{"formula": "CaPtAs", "sg": "P-6m2", "observed": "CaPtAs (I41md): band gap 0 eV (a metal, no gap)", "xc": "SG4", "theoretical band gap [eV]": 0.00}
{"formula": "Cs4ZnAs2", "sg": "R-3m", "case": "(11-20)-oriented surface, 15.4 Å slab", "xc": "HSE06", "theoretical band gap [eV]": 0.90}
{"formula": "RbNaSe", "sg": "P4/nmm", "case": "(100) surface, 9.6 Å film", "xc": "MGGAC", "theoretical band gap [eV]": 2.87}
{"formula": "Cd2HgO3", "sg": "R-3m", "xc": "HSE06", "remark": "doubtful", "theoretical band gap [eV]": 1.36}
{"formula": "Sc5SeS5", "sg": "P-1", "xc": "HSE12s", "theoretical band gap [eV]": 0.00}
{"formula": "Mg2YPd4Al", "sg": "R-3m", "case": "(11-20) surface, 9.0 Å film", "xc": "r²SCAN+D3(BJ)", "theoretical band gap [eV]": 0.00}
{"formula": "scandium aluminate perovskite", "case": "(100)-oriented surface, 7.8 Å slab", "xc": "HISS", "theoretical band gap [eV]": 5.62}
{"formula": "YBiO4", "sg": "P2/c", "case": "(001) surface, 5.4 Å film", "xc": "LDA", "theoretical band gap [eV]": 1.39}
{"formula": "HgSnBi2", "sg": "Fm-3m", "xc": "PBEsol", "theoretical band gap [eV]": 0.00}
{"formula": "Pt3TeS5", "sg": "Cm", "case": "2D sheet, layer count 1", "xc": "HSE06+D3(BJ)", "theoretical band gap [eV]": 1.75}
{"formula": "Ti2As", "case": "(001)-oriented film, thickness t ≈ 14 Å", "xc": "PBEsol", "theoretical band gap [eV]": 0.00}
{"formula": "ordered InAs0.4Sb0.6", "sg": "C2/m", "case": "(110)-oriented surface, 7.8 Å slab", "observed": "bulk InAs0.4Sb0.6 (alloy, F-43m): optical gap 0.1 eV (298 K, approximate composition of gap minimum; may be raised by Moss-Burstein shift, optical absorption)", "xc": "HSE12s", "theoretical band gap [eV]": 0.00}
{"formula": "Mg3Ir2Ag", "case": "(110)-oriented film, thickness t ≈ 11 Å (ordered-cell indices), Cu substitution at the outermost Ag sites", "xc": "HISS", "theoretical band gap [eV]": 0.00}
{"formula": "SrCu3", "case": "(11-20)-oriented film, thickness t ≈ 10 Å", "xc": "HSE06", "theoretical band gap [eV]": 0.00}
{"formula": "WMo2Al8", "sg": "C2/m", "case": "(100)-oriented surface, 13.5 Å slab", "xc": "BLYP", "theoretical band gap [eV]": 0.00}
{"formula": "Pt2CuAl", "sg": "I4/mmm", "case": "(100)-oriented surface, 6.0 Å slab", "xc": "HSE06", "theoretical band gap [eV]": 0.00}
{"formula": "ScNiSn", "sg": "F-43m", "case": "(110)-oriented surface, 6.5 Å slab", "xc": "mBEEF", "theoretical band gap [eV]": 0.00}
{"formula": "Ni6Zn2C", "sg": "Fm-3m", "xc": "PBEsol+DMFT", "theoretical band gap [eV]": 0.00}
{"formula": "Ni8N", "sg": "Fm-3m", "case": "(111)-oriented surface, 4.1 Å slab", "xc": "HSE06", "theoretical band gap [eV]": 0.00}
{"formula": "Zr4Ta2Si5", "sg": "C2/m", "xc": "r²SCAN", "theoretical band gap [eV]": 0.00}
{"formula": "Mg2Y3Au3Zn", "sg": "Amm2", "xc": "optB88-vdW", "theoretical band gap [eV]": 0.00}
{"formula": "Sc2Pd2Ag", "sg": "P4/mbm", "case": "(100)-oriented surface, 7.3 Å slab", "xc": "r²SCAN", "theoretical band gap [eV]": 0.00}
{"formula": "ordered Mo0.75W0.25Au2", "sg": "Imm2", "xc": "r²SCAN", "theoretical band gap [eV]": 0.00}
{"formula": "TaWS3Se", "sg": "Cm", "case": "2D sheet, 2-layer-thick film", "xc": "HSE06+D3(BJ)", "theoretical band gap [eV]": 0.00}